DFT results

We ran HSE06@PBE on a (001)-oriented B1 ZnO surface (6.4 Å thin film) and found that its electron affinity (EA) is 3.98 eV. When ZnO (P63mc) is measured, the electron affinity is 4.17 eV (from conduction band minimum versus vacuum).
When a (11-20)-oriented rhombohedral Hg₄ZnSeTe₄ surface [R3m, No. 160] (9.0 Å thin film) is calculated with GGA-PBEsol, the electron affinity (EA) is 4.29 eV.
When a 2D slab of monoclinic TiS₃ [P2₁/m, No. 11] (number of layers: 1) is calculated with LDA, the electron affinity (EA) is 5.38 eV.
When a (010)-oriented beta-NbNO surface (10.0 Å thin film) is calculated with HSE06@PBE, the electron affinity (EA) is 1.90 eV.
We ran r2SCAN+rVV10 on a 2D slab of rhombohedral B₂O₃ [R-3c, No. 167] (4 monolayers) and found that its electron affinity (EA) is 2.00 eV.
We ran HSE06@PBE on a (10-10)-oriented trigonal Na₂LiF₃ surface [P-3m1, No. 164] (5.5 Å thin film) and found that its electron affinity (EA) is 1.51 eV.
When a sheet of Bi2Sb2TeSe5 is calculated with HSE06, the electron affinity (EA) is 4.90 eV.
We ran revTPSS on a (100)-oriented orthorhombic FeTeS surface [Pmn2₁, No. 31] (7.2 Å thin film) (remark: doubtful) and found that its electron affinity (EA) is 4.73 eV.
We ran GGA-PBE on a (100)-oriented tetragonal HfSiSe surface [P4/nmm, No. 129] (3.6 Å thin film) and found that its electron affinity (EA) is 4.75 eV.
When the (110) surface of xenotime YPO4 [I41/amd] (4.9 Å film) is calculated with r²SCAN, the electron affinity (EA) is 2.56 eV.
We ran GGA-PBEsol on a (001)-oriented tetragonal CaWO₄ surface (5.8 Å thin film) and found that its electron affinity (EA) is 3.24 eV.
When a (10-11)-oriented corundum-type Ga₂O₃ surface (8.4 Å thin film) is calculated with PBE+D3, the electron affinity (EA) is 5.55 eV. In experiments on Ga2O3 (C2/m), the electron affinity is 4 eV.
We ran LDA on the (100) surface of GeSc2SeTe3 [Imm2] (8.6 Å film) and found that its electron affinity (EA) is 4.50 eV.
When a (010)-oriented monoclinic In₂GaAl₂P₅ surface [Cm, No. 8] (4.0 Å thin film) is calculated with HSE06@PBE, the electron affinity (EA) is 3.42 eV.
We ran PBE+D4 on a (11-20)-oriented rhombohedral BaSrNF surface [R3m, No. 160] (7.7 Å thin film) and found that its electron affinity (EA) is 1.48 eV.
When a (110)-oriented orthorhombic In₄Se₃ surface [Pnnm, No. 58] (9.3 Å thin film) is calculated with TPSS, the electron affinity (EA) is 4.31 eV.
When a (11-20)-oriented trigonal CdZnS₂ surface [P3m1, No. 156] (3.9 Å thin film) is calculated with GGA-PBEsol, the electron affinity (EA) is 3.57 eV.
When a (110)-oriented zinc-blende AlAs surface (12.0 Å thin film) is calculated with revPBE+D3(BJ), the electron affinity (EA) is 4.31 eV. Measurements on AlAs (F-43m) find an electron affinity of 3.5 eV (approximate value).
We ran GGA-PBE on a (010)-oriented monoclinic Na₂Zn₂S₃ surface [P2₁/c, No. 14] (3.5 Å thin film) and found that its electron affinity (EA) is 2.16 eV.
When a (110)-oriented film of Y₂Si₂O₇ (approximately 11 Å thick, with Se on the outermost O sites) is calculated with WC, the electron affinity (EA) is 2.62 eV.
When a (10-10)-oriented cinnabar HgTe surface (17.8 Å thin film) is calculated with WC, the electron affinity (EA) is 3.92 eV. In experiments on HgTe (F-43m), the electron affinity is 5.5 eV.
We ran GGA-PBEsol on a neutral tungsten-site vacancy (V_W) in a sheet of WSSe (cell size N_atoms = 36) (remark: doubtful) and found that its electron affinity (EA) is 4.77 eV.
We ran rev-vdW-DF2 on a 2D slab of hexagonal WS₂ [P6₃/mmc, No. 194] (2 monolayers) and found that its electron affinity (EA) is 4.11 eV. Experiment gives WS2 (R3m) an electron affinity of 3.62 eV (film, 1 layer, inverse photoemission with UPS).
When the (100) surface of CaHgF4 [Cmmm] (10.9 Å film) is calculated with GGA-PBEsol, the electron affinity (EA) is 5.96 eV.